Ba2RuTaO6 (Fm-3m) by TPSS → density of states within about 0.2 eV of the Fermi level 0.315 states/eV per atom
InGaO$_3$ (C2/m, No. 12) by DFT (PBE) → mean electron effective mass 0.19 m_e
Mg2ZnO3 (P3m1), -1.6% biaxial strain in the (0001) plane by DFT (r2SCAN) → mean electron effective mass 0.33 m_e
Re$_3$S$_5$Se, ultrathin sheet by DFT (PBEsol) → density of states within about 0.2 eV of the Fermi level 0.328 states/eV per atom
ScInAl$_2$As$_4$ (I4/mmm, No. 139) by DFT (PBEsol) → density of states within about 0.2 eV of the Fermi level 0.388 states/eV per atom
IrNi3Si2 (P-3m1) by SevenNet-0 (machine-learned potential) → elastic constant C11 286.1 GPa, elastic constant C12 262.3 GPa, elastic constant C13 164.5 GPa, elastic constant C33 306.8 GPa, elastic constant C44 39.84 GPa
alpha-quartz SiO$_2$ by DFT (LDA) (remark: doubtful: it includes the strain energy of another functional's geometry) → formation energy -3.04 eV/atom; vs lab value: formation enthalpy = -910.94 kJ/mol (alpha, 298 K)
BaPr2FeS5 (I4/mcm) by DFT (PBE) → formation energy -1.98 eV/atom
MgCdSn$_2$O$_6$ (Cm, No. 8) by DFT (r2SCAN) → mean electron effective mass 0.25 m_e
zinc blende SiC, biaxially strained by -2% in the (001) plane by GFN1-xTB (tight binding) → volume 11.0 Å³/atom; vs lab value: unstrained SiC (F-43m): volume = 10.35 Å³/atom (diffraction)
In2Al5P2As5 (R3m) by DFT (PBE) → volume 24.3 Å³/atom
Mg$_2$GeSiN$_4$ (P2$_1$, No. 4) by DFT (PBE) → hole mass (harmonic mean over directions) 1.614 m_e
InGa$_3$Se$_2$S$_2$ (P3m1, No. 156) by PBE+D4 → formation energy -0.58 eV/atom
ScGa$_2$AlO$_6$ (R3, No. 146) by DFT (PBE) → mean electron effective mass 0.38 m_e
Zn$_3$SeTe$_2$ (Cmc2$_1$, No. 36) by HSEsol → calculated band gap 1.80 eV
MgZr$_2$O$_5$ (Cmcm, No. 63), biaxially strained by -0.75% in the (001) plane by DFT (PBE) (remark: doubtful) → hole mass (harmonic mean over directions) 1.468 m_e
ordered In$_{0.75}$Ga$_{0.25}$As (Amm2, No. 38) by MS2 (remark: doubtful: it includes the strain energy of another functional's geometry) → formation energy -0.23 eV/atom
HFeO$_2$ (P$\bar{1}$, No. 2) by DFT (r2SCAN) → largest spin moment on one atom 3.778 μB; vs lab value: HFeO2 (goethite, Pnma): ordered moment = 3.8 μB (for Fe)
SnIn (C2/m, No. 12) by DFT (r2SCAN) (remark: doubtful: the k-mesh, or the interpolation on it, may be too coarse) → density of states within about 0.4 eV of the Fermi level 0.454 states/eV per atom
K$_2$TaNbO$_6$ (P4/mmm, No. 123) by DFT (PBEsol) → calculated band gap 1.57 eV; vs lab value: KTa0.5Nb0.5O3 (alloy): band gap = 3.6 eV
ordered Ga$_{0.625}$Al$_{0.375}$N (Cm, No. 8), biaxially strained by -1.2% in the (001) plane by DFT (LDA) → hole mass (harmonic mean over directions) 0.583 m_e
Fe$_2$Ni$_2$O (Cmmm, No. 65), +0.75% [001] uniaxial strain by DFT (PBEsol) → net magnetic moment 1.49 μB/atom
Pd2Pb (P63/mmc) by PET-MAD-S 1.6 (machine-learned potential) → volume 19.0 Å³/atom
Sn2FeNbO6 (Amm2) by PET-OMat-S (machine-learned potential) → lowest optical phonon at the zone centre (negative if imaginary) 72.56 cm⁻¹
NiPt$_3$Pd$_2$Au$_2$ (Fmm2, No. 42), ε$_{biax}$ = +2.25% in the (010) plane, all other strains zero by DFT (PBE) → mean distance to the nearest neighbour 2.787 Å, shortest distance from Ni to its first shell of neighbours 2.733 Å, longest distance from Ni to its first shell of neighbours 2.950 Å
RuCo$_3$Si$_8$ (C2/m, No. 12), at 4.5 GPa by revTPSS → calculated band gap 0.00 eV
ordered Sn$_{0.5}$Ge$_{0.5}$O$_2$ (P2/c, No. 13), biaxially strained by -1% in the (001) plane by PET-MAD-S 1.6 (machine-learned potential) → volume 10.3 Å³/atom
W$_4$N$_3$ (I4/mmm, No. 139) by AM05 → density of states within about 0.2 eV of the Fermi level 0.663 states/eV per atom
MnBi (P6$_3$/mmc, No. 194), ε$_{biax}$ = +2.4% in the (0001) plane, all other strains zero by DFT (PBEsol) → mean distance to the nearest neighbour 2.838 Å, shortest distance from Mn to its first shell of neighbours 2.816 Å, longest distance from Mn to its first shell of neighbours 2.861 Å
AgAl (Pmmn, No. 59) by DFT (PBE) (remark: without LO-TO splitting) → highest zone-center phonon frequency 278 cm-1
TaNbWC3 (P3m1), -0.5% biaxial strain in the (0001) plane by DFT (PBE) → volume 10.9 Å³/atom
ordered Zr$_{0.5}$Ti$_{0.5}$Cl$_4$ (P2, No. 3), ε$_{biax}$ = +1.5% in the (001) plane, all other strains zero by PBE+D3(BJ) (remark: doubtful) → mean electron effective mass 6.03 m_e